Computed values

Q: What does PBE give for boron nitride (space group F4̄3m) (+1.2% strain applied along the [110] axis)?
A: The lowest optical phonon at the zone centre (negative if imaginary) is 994.8 cm⁻¹ and the mean electronic relative permittivity is 4.626.
Experimentally, unstrained BN (zincblende, F-43m) has an electronic permittivity of 4.5.

Q: What does SevenNet-l3i5 (machine-learned potential) give for tetragonal BaTiO3 (space group P4mm) (-1.2% uniaxial strain along [110])?
A: The volume is 13.4 Å³/atom.
Measurements on unstrained BaTiO3 (P4mm) find a volume of 12.86 Å³/atom (diffraction).

Task: estimate the PBE+D3(BJ) result for h-gallium monotelluride.
Answer: volume 29.9 Å³/atom
Experiment gives GaTe (C2/m) a volume of 29.94 Å³/atom (diffraction).

Q: What does PBEsol give for InBN2 (space group P3m1) (at 4 GPa) (remark: doubtful)?
A: The static permittivity is 20.6.

Task: estimate the GFN1-xTB (tight binding) result for Ti₃VWC₅ (space group R3m) (remark: without LO-TO splitting).
Answer: top optical phonon 646 cm-1

Q: What does PBE+D3(BJ) give for rhombohedral dibismuth triselenide?
A: The lattice constant a is 4.145 Å, the lattice constant c is 28.42 Å, the density is 7.714 g/cm³, the mean distance to the nearest neighbour is 2.905 Å, the shortest distance from Se to its first shell of neighbours is 2.865 Å and the longest distance from Se to its first shell of neighbours is 3.069 Å.
Measurements on Bi2Se3 (R-3m) find a = 4.13, c = 28.7 Å (single crystal) and a density of 7.51 g/cm³ (tetradymite).

Q: What does LDA give for Cu2ScAlO4 (space group P-3m1)?
A: The volume is 10.9 Å³/atom.

Task: estimate the HSE06@PBE result for AgInAsCl (space group I2₁2₁2₁) (+2% biaxial strain parallel to (001)).
Answer: calculated band gap 0.94 eV

Task: estimate the PET-OMat-S (machine-learned potential) result for D022 niobium trialuminide (strained +2.25% in shear between [110] and [001]) (remark: without LO-TO splitting).
Answer: top optical phonon 351 cm-1

Q: What does PBE give for a sheet of TiPbPBr (lattice parameters set to ZrPbPBr values)?
A: The net moment is 0.11 μB/atom.

Q: What does PET-MAD-S 1.6 (machine-learned potential) give for PbSn₄Se₅ (space group I4/mmm) (+0.8% biaxial strain parallel to (001))?
A: The energy relative to the unstrained cell is 1.377 meV/atom and the mean in-plane stress, positive in tension is 0.967 GPa.

Task: estimate the PBEsol result for 2H delafossite copper indium oxide (+3% strain applied along the [0001] axis).
Answer: energy relative to the unstrained cell 9.243 meV/atom and uniaxial stress, positive in tension 7.465 GPa